| compound | symmetry | system | method | remark | result | experimental value |
|---|---|---|---|---|---|---|
| ordered W0.5Mo0.5S1.5Se0.5 | P3m1 | -2% biaxial strain in the (0001) plane | GFN1-xTB (tight binding) | - | directionally averaged hole effective mass (harmonic mean) 0.854 m_e; E_strain 9.336 meV per atom; half-trace of the in-plane stress tensor (compression negative) -4.393 GPa | - |
| NbS2Cl2 | C2/m | -1.6% uniaxial strain along [100] | PBE+D3(BJ) | - | m_e* 0.94 m_e | - |
| ZnSiN2 | P3m1 | +2.25% biaxial strain in the (0001) plane, other dimensions held | GGA-PBEsol | - | lowest ω_opt(Γ) (< 0 if imaginary) 171.8 cm^-1 | - |
| TaFeSn2O6 | P4/mmm | - | GGA-PBEsol | - | net magnetic moment μ 0.33 Bohr magnetons per atom | - |
| rock salt KBr | - | - | WC | - | directionally averaged hole effective mass (harmonic mean) 1.308 m_e | - |
| ordered GaTe0.5Se0.25S0.25 | - | two-dimensional structure, -2.4% biaxial strain in its plane | HSE06@PBE | - | theoretical minimum direct energy gap 2.187 eV | - |
| HfSiS | P4/nmm | +1% biaxial strain in the (001) plane | MACE-MPA-0 (machine-learned potential) | - | E_strain 3.271 meV per atom; half-trace of the in-plane stress tensor (compression negative) 3.129 GPa | - |
| ordered In0.5Ga0.5P0.5Sb0.5 | Pmm2 | -2.4% biaxial strain in the (001) plane, other dimensions held | GGA-PBE | - | E_strain 12.54 meV per atom; half-trace of the in-plane stress tensor (compression negative) -3.071 GPa | - |
| Bi6Te5Se | P3m1 | -2% uniaxial strain along [1-100] | GFN1-xTB (tight binding) | - | V/N 30.0 Å³ per atom | - |
| ordered Ge0.25Si0.75 | P3m1 | +2.4% biaxial strain in the (0001) plane | GFN1-xTB (tight binding) | without LO-TO splitting | highest-frequency Γ mode without LO–TO splitting 404 cm^-1 | Ge0.25Si0.75 (diamond-type random alloy, Fd-3m): highest zone-centre phonon = 502 cm⁻¹ (film, 300 K, Raman scattering) |
| V2GeO2 | - | two-dimensional structure | GGA-PBEsol | - | work function φ 5.38 eV | - |
| AgEuSi2 | I4_1/amd | - | PBE+U | - | a 4.302 angstrom; c lattice constant 35.84 angstrom | - |
| Al3NO3 | R-3m | - | GGA-PBE | - | V/N 9.4 Å³ per atom | - |
| PTeAsSe2 | - | two-dimensional structure | LAK | doubtful | electron affinity 4.53 eV | - |
| Mg2HfZrO6 | P4/mmm | - | SevenNet-0 (machine-learned potential) | - | lowest ω_opt(Γ) (< 0 if imaginary) -242.1 cm^-1 | - |
| CuNaCs2O2 | C2/m | - | MACE-MPA-0 (machine-learned potential) | - | V/N 30.9 Å³ per atom | - |
| TaAs | I4_1md | - | GGA-PBE | - | elastic constant C44 76.08 GPa | - |
| VTaN2 | P-6m2 | -1% biaxial strain in the (0001) plane | GGA-PBEsol | without LO-TO splitting | highest-frequency Γ mode without LO–TO splitting 664 cm^-1 | - |
| ordered Pb3P0.5As1.5 | R-3m | +1% biaxial strain in the (0001) plane | GGA-PBEsol | - | a 9.696 angstrom; c lattice constant 11.94 angstrom; D_calc 7.680 g/cm^3; average nearest-neighbor distance 2.933 angstrom; shortest As–neighbor distance in the first coordination shell 2.971 angstrom; longest As–neighbour distance in the first coordination sphere 3.006 angstrom | - |
| Bi5Sb3 | R3m | - | GGA-PBE | without LO-TO splitting | highest-frequency Γ mode without LO–TO splitting 126 cm^-1 | - |
| 2H-WTe2 | P63/mmc | +0.75% biaxial strain in the (0001) plane | GGA-PBE | - | theoretical energy band gap 0.93 eV | WTe2 (1T'): band gap = 0.06 eV (monolayer, film, epitaxial, approximate, spin-orbit gap, STS and ARPES) |
| Ag4NaBr5 | C2/m | +2.4% biaxial strain in the (001) plane, other dimensions held | GGA-PBE | doubtful | directionally averaged hole effective mass (harmonic mean) 0.798 m_e | - |
| PbGe2SnTe5 | P3m1 | P3m1 order with 30% unlike pairs | GGA-PBE | - | theoretical energy band gap 0.00 eV | - |
| ordered Sn0.25Si0.75O2 | P3m1 | - | GGA-PBE | doubtful: it includes the strain energy of another functional's geometry | formation energy from the elements -2.32 eV per atom | - |
| Sn2AuCu2Ag | I4mm | +1% biaxial strain in the (100) plane | GGA-PBE | - | average DOS within approximately ±0.2 eV of the Fermi level 0.341 states/eV per atom; E_strain 1.442 meV per atom; half-trace of the in-plane stress tensor (compression negative) 1.128 GPa | - |
| orthorhombic Cu3LaBa2O7 | - | +2% biaxial strain in the (001) plane | r²SCAN | - | a 3.959 angstrom; lattice parameter b 4.004 angstrom; c lattice constant 11.58 angstrom; D_calc 6.481 g/cm^3; average nearest-neighbor distance 2.133 angstrom; shortest La–neighbor distance in the first coordination shell 2.514 angstrom | Cu3LaBa2O7 (Pmmm): a = 3.897, b = 3.934, c = 11.791 Å (X-ray powder diffraction, on the paper's own axes) |
| AsGa2AlP4 | P-4m2 | on the lattice of InGa2AlP4 | PBEsol+D3(BJ) | - | Fermi-level density of states 0.210 states/eV per atom | - |
| PdNa2C2 | P-3m1 | +2% biaxial strain in the (0001) plane, other dimensions held | PET-OMat-S (machine-learned potential) | - | E_strain 2.967 meV per atom; half-trace of the in-plane stress tensor (compression negative) 1.199 GPa | - |
| ordered Sn0.5Ge0.5Se0.5Te0.5 | R3m | +2% uniaxial strain along [0001] | GGA-PBE | without LO-TO splitting | highest-frequency Γ mode without LO–TO splitting 169 cm^-1 | - |
| MnP-type FeAs | Pnma | +2.4% biaxial strain in the (010) plane | GGA-PBE | - | maximum spin magnetic moment on a single atom 1.273 μ_B; half-trace of the in-plane stress tensor (compression negative) 5.897 GPa | unstrained FeAs (MnP type, Pnma): ordered moment = 0.5 μB (for Fe, double-helical magnetic order) |
| Fe2BiLaO6 | R3 | - | PET-OMat-S (machine-learned potential) | - | V/N 12.7 Å³ per atom | - |
| WS2 | P6_3/mmc | +3.6% biaxial strain in the (0001) plane | PBE+D3(BJ) | - | m_e* 0.41 m_e | - |